Simulation summary

Compound  Symmetry  System  Theory  Remark  Result  lab value
AlB3P4  Amm2, No. 38  -  rVV10  -  harmonic mean of the directional hole effective masses 0.501 m_e  -
Cs2PbSe3  C2/m  at 3 GPa  GLLB-SC  -  computed band gap E_g 0.8 eV  -
orthorhombic perovskite scandium aluminate  -  biaxially strained by -2.4% in the (001) plane  DFT (PBE)  -  lattice parameter along the a axis 5.137 Å; unit-cell edge length b 7.124 Å; c-axis lattice parameter 5.057 Å; D_calc 4.304 g/cm3; avg. NN distance r_NN 1.933 Å; min. Al–1NN distance 1.893 Å  ScAlO3 (Pnma): a = 5.232, b = 7.204, c = 4.937 Å (diffraction, on the paper's own axes); unstrained ScAlO3 (perovskite, Pnma): density = 4.28 g/cm³
YAlO3 (yttrium orthoaluminate)  Pnma, No. 62  -  DFT-LDA  doubtful: it includes the strain energy of another functional's geometry  E_form -3.7 eV per atom  formation enthalpy = -1813.4 kJ/mol (perovskite, 298 K)
trigonal platinum dibismuthide  P31m, No. 157  biaxially strained by -4.5% in the (0001) plane  DFT (PBEsol)  -  atomic volume 25 Å^3/atom  unstrained PtBi2 (Pa-3): volume = 25.09 Å³/atom (diffraction)
HfZrSi2O8  I-4m2, No. 119  biaxially strained by -3% in the (001) plane  PET-OMAD-S (machine-learned potential)  -  atomic volume 10 Å^3/atom  -
In6As5N  P31m, No. 157  biaxially strained by -2.4% in the (0001) plane  r2SCAN meta-GGA  -  computed band gap E_g 0.0 eV  -
MoNbS4  P-6m2, No. 187  -  PBE+D3(BJ)  -  atomic volume 18 Å^3/atom  -
Zr2Ti2NbN5  C2/m, No. 12  biaxially strained by -1% in the (001) plane  r2SCAN meta-GGA  -  distance from Ti to its farthest first-shell neighbor 2.224 Å; strain perpendicular to the (001) plane 0.683 %  -
PbCaHf2O6  P4/mmm, No. 123  -  r2SCAN+rVV10  -  atomic volume 14 Å^3/atom  -
SnGe2Si3N8  Pm, No. 6  +1% strain applied along the [010] axis  DFT (PBE)  -  lattice parameter along the a axis 7.844 Å; unit-cell edge length b 3.098 Å; c-axis lattice parameter 7.986 Å; D_calc 4.461 g/cm3; avg. NN distance r_NN 1.794 Å; min. Sn–1NN distance 1.978 Å  -
ordered Ga0.5Al0.5N  P3m1, No. 156  -  MS2  -  computed band gap E_g 2.8 eV  -
PtPdNi2  I4/mmm  on the lattice of CoPdNi2  SCAN  -  magnetic moment per atom 0.6 μ_B/atom  -
ScZrGa2  Pmmm, No. 47  biaxially strained by +2% in the (001) plane  DFT (PBEsol)  -  lattice parameter along the a axis 3.105 Å; unit-cell edge length b 4.004 Å; c-axis lattice parameter 5.926 Å; D_calc 6.213 g/cm3; avg. NN distance r_NN 2.932 Å; min. Sc–1NN distance 2.930 Å  -
Ba2N  R-3m  -  TPSS  doubtful: it includes the strain energy of another functional's geometry  E_form -0.5 eV per atom  -
ordered Mg0.5Hg0.5S  R3m, No. 160  biaxially strained by -1.5% in the (0001) plane  DFT (PBEsol)  -  atomic volume 24 Å^3/atom  -
ThO2 (thorium dioxide)  P4_2/mnm, No. 136  -  DFT (PBEsol)  -  min. optical phonon freq. at Γ (imag. as negative) 61.33 cm^-1; average ε_∞ 4.353; n_avg (long-wavelength limit, mean over directions) 2.086; birefringence n_∥ − n_⊥ relative to the optic axis 0.124  ThO2 (Fm-3m): electronic permittivity = 4.7 (295 K, infrared ellipsometry), refractive index = 2.17 (at 589 nm)
WSnSe4  P3m1  -  DFT-LDA  -  density of states N(E) averaged over approximately E_F ± 0.2 eV 0.299 states/eV per atom  -
AgLi3H8N4  I-4, No. 82  biaxially strained by -1.5% in the (001) plane  DFT (PBEsol)  -  computed band gap E_g 1.8 eV  -
KBiRu2O6  P4/mmm  -  HSEsol  -  computed band gap E_g 0.0 eV  -
SnO2 (tin dioxide)  I-42d, No. 122  -  DFT (PBEsol)  -  D_calc 3.808 g/cm3; avg. NN distance r_NN 1.948 Å; lattice parameter along the a axis 5.777 Å; c-axis lattice parameter 7.875 Å; average Sn-site bond length (4 nearest neighbors) 1.948 Å  SnO2 (cassiterite, P42/mnm): density = 6.99 g/cm³ (gem-quality mineral)
CaMg2Bi2  P-3m1  -  RPBE  -  harmonic mean of the directional hole effective masses 0.077 m_e; G_VRH 21.59 GPa; VRH-averaged elastic modulus E 53.20 GPa; second-order elastic constant C11 64.58 GPa; second-order elastic constant C12 22.36 GPa  hole mass = 0.46 m_e (single crystal, density-of-states mass from room-temperature Seebeck and Hall data)
YSc2AlN4  P2/m, No. 10  -  r2SCAN meta-GGA  -  average electron effective mass 0.26 m_e  -
SbInSe2Te  -  nanosheet  r2SCAN meta-GGA  doubtful  ionization potential 5.4 eV  -